{"compound": "CuAu-ordered GaAlN₂", "space_group": "No. 115", "system": "biaxially strained by +1% in the (001) plane, cell otherwise fixed", "method": "PET-MAD-S 1.6 (machine-learned potential)", "elastic strain energy [meV per atom]": 2.967, "average in-plane stress (tensile positive) [GPa]": 4.280}
{"compound": "BaMg₂Sb₂", "space_group": "No. 164", "experiment": "volume = 31.92 Å³/atom (diffraction)", "method": "LAK", "volume per atom [Å^3/atom]": 33.6}
{"compound": "ScGaAlN₃", "space_group": "No. 107", "system": "shear strain of +4.5% between the [110] and [001] directions", "method": "SCAN", "calculated Eg^dir [eV]": 1.174}
{"compound": "W₂IrCu", "space_group": "No. 25", "method": "DFT (PBEsol)", "mass density [g cm⁻³]": 18.24, "average distance from each atom to its closest neighbor [Å]": 2.686, "a-axis length [Å]": 2.720, "unit-cell parameter b [Å]": 4.374, "unit-cell edge length c [Å]": 4.771, "mean bond length between the Cu site and its 12 nearest neighbours [Å]": 2.710}
{"compound": "GeC", "space_group": "No. 166", "system": "+1% uniaxial deformation along [11̄00]", "method": "GFN1-xTB (tight binding)", "direction-averaged hole mass mh (harmonic mean) [mₑ]": 0.248, "elastic strain energy [meV per atom]": 1.008, "uniaxial tensile stress (negative in compression) [GPa]": 2.482}
{"compound": "antifluorite Rb2Se", "space_group": "Fm-3m", "system": "-2.25% biaxial strain in the (001) plane, other dimensions held", "method": "r2SCAN meta-GGA", "calculated E_gap [eV]": 2.27}
{"compound": "HfZrCN", "space_group": "No. 156", "system": "cell parameters taken from HfNbCN", "method": "r2SCAN meta-GGA", "e-ph resistivity at 300 K (I ∥ ab) [uOhm cm]": 27.56, "phonon contribution to the c-axis resistivity at 300 K [uOhm cm]": 14.18, "electron-phonon coupling constant λ": 0.466, "electronic MFP λe (T = 300 K) [nm]": 7.263}
{"compound": "rocksalt MgO", "system": "(110)-plane biaxial strain: +2%", "method": "PBE+D3", "remark": "doubtful", "elastic strain energy [meV per atom]": 8.450, "average in-plane stress (tensile positive) [GPa]": 7.014}